Simulation summary

* RuCo3 (R-3m, no. 166): SevenNet-l3i5 (machine-learned potential) V/N 11.9 Å³ per atom
* CoIrAl2 (Fm-3m, no. 225): DFT-PBE V/N 12.8 Å³ per atom
* InAlO3 (C2/m, no. 12), pressurized to 6 GPa: SevenNet-l3i5+D3(BJ) (machine-learned potential) V/N 11.5 Å³ per atom
* HfNbN2 (C2/m, no. 12): DFT-PBE V/N 11.2 Å³ per atom
* InGaSSe (R3m, no. 160), -3% uniaxial strain parallel to [11-20]: MACE-MPA-0+D3(BJ) (machine-learned potential) V/N 25.7 Å³ per atom
* GaAlP2 (P3m1, no. 156), -1% uniaxial strain parallel to [1-100]: DFT (r2SCAN) V/N 20.3 Å³ per atom
* InGaSb2 (P3m1, no. 156), +1% uniaxial strain parallel to [11-20]: PET-OMat-S (machine-learned potential) V/N 33.5 Å³ per atom
* GeSb2S4 (R3m, no. 160): DFT (LDA) V/N 21.6 Å³ per atom
* Ga5AlN6 (Cm, no. 8): DFT-PBE V/N 11.6 Å³ per atom
* Co3PdSi4 (R3, no. 146): GFN1-xTB (tight binding) V/N 12.3 Å³ per atom
* Ni (Fm-3m, no. 225): DFT-PBE V/N 10.9 Å³ per atom; vs lab value: volume 10.94 Å³/atom (293 K, diffraction)
* HfMoN2 (P4/mmm, no. 123): SevenNet-0 (machine-learned potential) V/N 11.0 Å³ per atom